{"formula": "Bi5Ba8Sb", "sg": "I-4, No. 82", "xc": "r2SCAN+rVV10", "remark": "metallic, and in good metals electrons carry most of the heat", "B/G ratio": 2.02, "speed of sound (longitudinal) [km s⁻¹]": 2.73, "S-wave velocity V_S [km s⁻¹]": 1.49, "Debye velocity [km s⁻¹]": 1.66, "T_D [K]": 142, "minimum phonon thermal conductivity [W/(m K)]": 0.26}
{"formula": "Ru4Cu3LaO12", "sg": "Im-3, No. 204", "xc": "r2SCAN", "remark": "metallic, and in good metals electrons carry most of the heat", "B/G ratio": 2.59, "speed of sound (longitudinal) [km s⁻¹]": 6.94, "S-wave velocity V_S [km s⁻¹]": 3.50, "Debye velocity [km s⁻¹]": 3.93, "T_D [K]": 535, "minimum phonon thermal conductivity [W/(m K)]": 1.6, "experiment": "Debye temperature = 480 K (polycrystal, calorimetric, T³ term of the heat capacity)"}